Simulation summary

TiCoNi2Al2 (space group Amm2, #38), +1.6% uniaxial strain along [010]; r2SCAN+rVV10; density of states within about 0.2 eV of the Fermi level: 0.652 states/eV per atom
Sr2ZrSnO6 (space group P4/mmm); r2SCAN (remark: doubtful: it includes the strain energy of another functional's geometry); formation energy: -3.07 eV per atom
ZrTiO4 (space group P-4m2); PBEsol (remark: doubtful); electron effective mass: 0.99 electron masses
Zn3Al5 (space group P2/m, #10); r2SCAN; volume: 15.5 Å³ per atom
tricobalt tetrasulfide (space group Fd-3m, #227), +0.75% biaxial strain in the (110) plane; PBE; density of states within about 0.4 eV of the Fermi level: 0.674 states/eV per atom; energy relative to the unstrained cell: 0.923 meV/atom; mean in-plane stress, positive in tension: 1.522 GPa
trirutile cobalt tantalate, +1.5% uniaxial strain along [100]; RPBE; largest spin moment on one atom: 2.591 μB
orthorhombic palladium monosilicide; PBE; lattice constant a: 5.616 Å; lattice constant b: 3.473 Å; lattice constant c: 6.173 Å; density: 7.420 g/cm³; mean distance to the nearest neighbour: 2.456 Å; shortest distance from Pd to its first shell of neighbours: 2.456 Å; vs expt.: a = 5.599, b = 3.381, c = 6.133 Å (diffraction, on the paper's own axes), density 7.69 g/cm³
tin disulfide, freestanding sheet; rev-vdW-DF2; ionization energy: 6.70 eV
Ca2PbSnO6 (space group C2/m, #12); MACE-MPA-0 (machine-learned potential); bulk modulus: 136 GPa
BAlPSb (space group R3m, #160), at 4 GPa; PBEsol; lattice constant a: 3.120 Å; lattice constant c: 23.98 Å; density: 4.697 g/cm³; mean distance to the nearest neighbour: 2.142 Å
NaCuTe (space group P4/nmm); LDA; formation energy: -0.43 eV per atom
CuPt-ordered InGaSb2 (space group R3m, #160); PBE+D3(BJ); volume: 32.2 Å³ per atom
PtCo2Si6 (space group P-3m1, #164); PBEsol (remark: without LO-TO splitting); highest zone-center phonon: 391 cm⁻¹
SiGe (space group I212121); WC; calculated band gap: 0.31 eV; vs expt.: Si0.5Ge0.5 (alloy, amorphous): optical gap 1.43 eV (film, hydrogenated a-Si,Ge:H, about 50 at.% Ge, magnetron sputtered, Tauc plot)
Sr2ZrRuO6 (space group C2/m, #12), +3% uniaxial strain along [100]; PBE; volume: 13.4 Å³ per atom
Hf2CSi (space group R-3m, #166), +1.12% shear strain between [11-20] and [0001]; PBE; mean distance to the nearest neighbour: 2.408 Å; shortest distance from C to its first shell of neighbours: 2.283 Å; longest distance from C to its first shell of neighbours: 2.286 Å